Computed values

Bi2O2ClI (P4mm)
functional: WC
computed E_gap: 1.50 eV
measured: Bi2O2ClI (alloy, P4/nmm): band gap 1.86 eV (optical absorption edge)

Ba4RhAsBrCl (P2/m), -1% uniaxial strain along [010]
functional: hybrid DFT (HSE06)
computed E_gap: 1.15 eV

orthorhombic KNO3 (potassium nitrate) (Pmmn, no. 59)
functional: DSH
computed E_gap: 8.74 eV

rhombohedral Li3TaSSe3 (R3m, no. 160)
functional: hybrid DFT (HSE06)
computed E_gap: 3.63 eV

cubic HfOsIrAl (F-43m, no. 216), constrained to the TiOsIrAl lattice
functional: hybrid DFT (HSE06)
computed E_gap: 1.22 eV

tetragonal ordered ZrPdAgIn0.5Al0.5 (P-4m2, no. 115)
functional: hybrid DFT (HSE06)
computed E_gap: 0.00 eV

trigonal Hf2TaSe2Te4 (P3m1, no. 156)
functional: hybrid DFT (HSE06)
computed E_gap: 0.00 eV

tetragonal scheelite BVO, (001) in-plane biaxial strain of +2%, no out-of-plane cell relaxation
functional: GW (G0W0 from PBEsol)
computed E_gap: 3.63 eV

monoclinic InSe (C2/m), +2.25% shear strain between [010] and [100]
functional: r2SCAN50
computed E_gap: 3.76 eV
measured: unstrained InSe (layered): band gap 1.29 eV (indirect)

orthorhombic Mg3V2O8 (magnesium orthovanadate) (Cmce, no. 64), (001) biaxial strain, ε = +1%
functional: DFT (PBEsol)
computed E_gap: 3.33 eV
measured: unstrained Mg3V2O8 (Cmce): optical gap 3.85 eV (fundamental absorption boundary, optical absorption)

rhombohedral TiPdPtTe3Se3 (R3, no. 146)
functional: evGW@r2SCAN
computed E_gap: 0.61 eV

chalcopyrite silver gallium telluride
functional: HSE06@PBE
computed E_gap: 1.11 eV
measured: band gap 1.32 eV (chalcopyrite, 298 K, direct)

orthorhombic BaScLiSSe2 (Cmcm, no. 63), (100) biaxial strain, ε = +1%
functional: GW (G0W0 from r2SCAN)
computed E_gap: 2.61 eV

fergusonite LuNbO4 (C2/c), +1% biaxial strain in the (001) plane
functional: PBEsol0+SOC
computed E_gap: 6.01 eV

Hf3ZrSe8 (P-3m1)
functional: hybrid DFT (HSE06)
computed E_gap: 1.03 eV

SiH3Br (Cmc21)
functional: rVV10
computed E_gap: 4.37 eV